First-principles data

Crystal & Symmetry & System & Functional & Volume [Å³ per atom] & measured \\
\hline
AgAuCuSn & No. 156 & -3% isotropic strain within the (0001) plane & r²SCAN & 19.3 & - \\
Pb2ZnTe3 & No. 139 & at 1 GPa & PET-MAD-S 1.6 (machine-learned potential) & 31.0 & - \\
ScN & No. 194 & initial structure: NiAs type & LAK & 12.0 & ScN (Fm-3m): volume 10.94 Å³/atom (diffraction) \\
Ga2BP3 & No. 44 & at 10 GPa & r²SCAN & 15.7 & - \\
Li2ReMoO6 & No. 148 & - & GGA-PBE & 10.5 & - \\
InAl2AsSb2 & P3m1 & - & LDA & 28.4 & - \\
Pt3Ni4Ge3Si & No. 156 & - & r²SCAN & 14.2 & - \\
HfZr3Se8 & No. 121 & - & GGA-PBE & 24.3 & - \\